{"compound": "AsCd2Cl", "space_group": "R3m", "method": "PBE+D3(BJ)", "mean atomic volume [A^3/atom]": 29.2}
{"compound": "InGaAl2O6", "space_group": "Cm", "system": "-1% biaxial strain in the (010) plane", "method": "SevenNet-0 (machine-learned potential)", "mean atomic volume [A^3/atom]": 11.2}
{"compound": "CuGaInO4", "space_group": "R3m", "system": "+1.5% uniaxial deformation along [11-20]", "method": "GGA-PBE", "mean atomic volume [A^3/atom]": 12.1}
{"compound": "GaO3Sc", "space_group": "R32", "system": "ε_biax = -1.2% in the (0001) plane", "method": "r2SCAN meta-GGA", "mean atomic volume [A^3/atom]": 10.5}
{"compound": "Al2InSb3", "space_group": "Imm2", "method": "GGA-PBE", "mean atomic volume [A^3/atom]": 31.9}
{"compound": "Pd", "method": "GGA-PBE", "mean atomic volume [A^3/atom]": 15.3, "expt.": "volume 14.75 Å³/atom (diffraction)"}
{"compound": "ErNiSn", "space_group": "Pnma", "method": "GGA-PBE", "mean atomic volume [A^3/atom]": 20.0, "expt.": "volume 19.88 Å³/atom (diffraction)"}
{"compound": "HfVSe4", "space_group": "Cmmm", "system": "+3% uniaxial strain along [100]", "method": "GGA-PBEsol", "mean atomic volume [A^3/atom]": 22.9}